{"formula": "rock-salt CsCl", "sg": "Fm-3m", "xc": "LAK", "average volume per atom [Å³/atom]": 42, "measured": "volume 43.24 Å³/atom (diffraction)"}
{"formula": "Ge2SbGaTe5", "sg": "P3m1", "xc": "LDA", "remark": "doubtful: it includes the strain energy of another functional's geometry", "formation energy per atom [eV atom⁻¹]": -0.1}
{"formula": "HfZn3", "sg": "I4/mmm", "xc": "MACE-MPA-0 (machine-learned potential)", "minimum optical phonon frequency ω_min at the Γ point (imaginary modes negative) [cm-1]": 68.11}
{"formula": "TaVC2", "sg": "P4/mmm", "xc": "r²SCAN", "average volume per atom [Å³/atom]": 10}
{"formula": "PdPt2Ni", "sg": "Pmmm", "case": "-3.6% uniaxial strain along [010]", "xc": "LDA", "remark": "doubtful", "average volume per atom [Å³/atom]": 13}
{"formula": "Li-Y-Cu compound LiYCu4", "sg": "F-43m", "case": "under uniaxial strain of -2.25% in the [110] direction", "xc": "r²SCAN", "near-Fermi-level density of states (DOS, window half-width ≈ 0.2 eV) [states/eV per atom]": 0.563}
{"formula": "Cd4S2SeTe", "sg": "Cm", "case": "-1% biaxial strain in the (001) plane", "xc": "Stillinger-Weber (force field)", "average volume per atom [Å³/atom]": 27}
{"formula": "HfSiO4", "sg": "I41/amd", "xc": "GGA-PBE", "remark": "without LO-TO splitting", "highest-frequency Γ mode without LO–TO splitting [cm-1]": 988, "measured": "highest zone-centre phonon 1018 cm⁻¹ (Raman spectroscopy)"}
{"formula": "InGa3As4", "sg": "Amm2", "case": "+1.5% biaxial strain in the (001) plane", "xc": "B3PW91", "calculated Eg [eV]": 0.9, "measured": "In0.25Ga0.75As (alloy, F-43m): band gap 1.18 eV (film, strained on GaAs, optical measurement)"}
{"formula": "W2Ni3Co3", "sg": "Amm2", "xc": "GGA-PBEsol", "average volume per atom [Å³/atom]": 11}
{"formula": "cadmium zinc tin oxide (CdZnSn2O6)", "sg": "R3", "case": "under uniaxial strain of +0.75% in the [0001] direction", "xc": "MACE-MPA-0 (machine-learned potential)", "average volume per atom [Å³/atom]": 13}
{"formula": "lutetium indium oxide (LuInO3)", "sg": "Pnma", "xc": "SevenNet-0 (machine-learned potential)", "average volume per atom [Å³/atom]": 13}
{"formula": "manganese iron phosphide (MnFeP2)", "sg": "Pmc21", "xc": "r²SCAN", "remark": "doubtful: it includes the strain energy of another functional's geometry", "total energy with respect to the Pmn21-ordered phase [meV per atom]": -9.597}
{"formula": "B2 AuCd", "sg": "Pm-3m", "xc": "AM05", "near-Fermi-level density of states (DOS, window half-width ≈ 0.2 eV) [states/eV per atom]": 0.246, "average band velocity magnitude at EF [10⁵ m/s]": 15.06}
{"formula": "Al3B3N4P2", "sg": "Cm", "xc": "PET-OMAD-S (machine-learned potential)", "formation energy per atom [eV atom⁻¹]": -0.5}
{"formula": "Mg2GeSiN4", "sg": "Pc", "xc": "PET-OMAD-S (machine-learned potential)", "bulk modulus B0 [GPa]": 162}
{"formula": "lanthanum yttrium aluminum oxide (La2YAl3O9)", "sg": "Cmmm", "xc": "mBJ", "remark": "doubtful", "mh* (harmonic average over directions) [m_e]": 1.010}
{"formula": "barium strontium zirconium oxide (BaSrZr2O6)", "sg": "Cmcm", "case": "+1.6% (001) biaxial strain", "xc": "r²SCAN", "electron effective mass [m_e]": 0.62}
{"formula": "GaY2N3", "sg": "P3m1", "xc": "GW (G0W0 from PBE)", "calculated minimum direct band gap [eV]": 1.955}
{"formula": "rutile SnO2", "sg": "P42/mnm", "case": "Imma symmetry before relaxation", "xc": "rigid-ion Morse (force field)", "average volume per atom [Å³/atom]": 12, "measured": "volume 11.91 Å³/atom (diffraction)"}
{"formula": "scandium nitride (ScN)", "sg": "Fm-3m", "case": "lattice parameters set to TiN values", "xc": "r²SCAN", "near-Fermi-level density of states (DOS, window half-width ≈ 0.2 eV) [states/eV per atom]": 0.018}
{"formula": "ScGaB2N4", "sg": "P-42m", "case": "+1.6% uniaxial strain along [110], other dimensions held", "xc": "SevenNet-0 (machine-learned potential)", "E_strained − E_unstrained [meV per atom]": 2.779, "uniaxial stress (tension positive) [GPa]": 6.014}
{"formula": "vanadium niobium oxide (VNbO4)", "sg": "P-4m2", "xc": "WC", "near-Fermi-level density of states (DOS, window half-width ≈ 0.2 eV) [states/eV per atom]": 0.300, "spin polarization P close to the Fermi level [%]": 82.28, "largest single-site spin moment (m_max) [μB]": 1.542}
{"formula": "CoPd", "sg": "P4/mmm", "xc": "GGA-PBE", "magnetic moment [μ_B/atom]": 1.1, "measured": "CoPd (phase not stated): saturation moment per atom 1.16 μB"}